| compound | symmetry | functional | average volume per atom [Å³ per atom] | measured |
|---|---|---|---|---|
| LiAsSe2 | Cc | r²SCAN | 22.8 | volume 21.74 Å³/atom (100 K, diffraction) |
| Y2RhAl | Fm-3m | GGA-PBEsol | 21.2 | - |
| ZrNiCuSn | F-43m | r²SCAN | 15.8 | - |
| CaIrSi3 | I4mm | r2SCAN+rVV10 | 17.2 | - |
| ScNiAs | Pnma | r2SCAN+rVV10 | 15.0 | - |
| Sr14C38P7 | P-3 | r2SCAN+rVV10 | 15.2 | - |
| tetragonal thallium monoselenide | - | r²SCAN | 29.4 | volume 28.02 Å³/atom (diffraction) |
| Cs2RbKI4 | P4/mmm | r2SCAN+rVV10 | 43.3 | - |
| Ag2GaTe2Br | I-4m2 | HSE | 31.1 | - |
| TbNiPdP2 | I-4m2 | r²SCAN | 15.3 | - |
| bismuth telluroiodide | Pnma | r2SCAN+rVV10 | 37.3 | - |
| Li6B2H | P-6m2 | GGA-PBE | 13.9 | - |
| Ba2Tl3Sn | P3m1 | r²SCAN | 36.3 | - |
| rubidium auride | P42/nmc | r²SCAN | 36.7 | RbAu (Pm-3m): volume 34.41 Å³/atom (293 K, diffraction) |
| KBa | P-3m1 | r²SCAN | 71.9 | - |
| Cs2Pt3Te2Se2 | R3m | GGA-PBE | 35.5 | - |
| RbNaMg2F6 | I4mm | r²SCAN | 12.7 | - |
| LiIr2Ge | Fm-3m | r²SCAN | 12.8 | - |
| cesium phosphate | R3m | GGA-PBEsol | 21.8 | - |
| Cd2PI | I-42d | r2SCAN+rVV10 | 31.6 | - |
| InPb3 | Pm-3m | r²SCAN | 30.1 | - |
| Sc2Mo3Ge4 | Pnma | r²SCAN | 16.5 | - |
| Li2IrIn | F-43m | GGA-PBEsol | 15.1 | Li2IrIn (Fm-3m): volume 17.01 Å³/atom (diffraction) |
| RbCdSb | Pnma | HSE06+D3 | 29.6 | - |
| Li5ScCl8 | Cmmm | r²SCAN | 19.7 | - |
| K2NaNb2O2(PO4)3 | Cc | r²SCAN | 13.5 | - |
| cesium lanthanum double tungstate | I-4 | r²SCAN | 16.4 | - |
| Li2VO3 | Imm2 | r2SCAN+U | 8.5 | - |
| Ca2Mg2Hg | I4/mmm | r²SCAN | 30.2 | - |
| Si15C17 | I-43m | r²SCAN | 10.0 | - |
| BaAl2F8 | C2/m | r²SCAN | 13.7 | - |
| K3Nb2Cl15 | C2 | r2SCAN+rVV10 | 28.4 | - |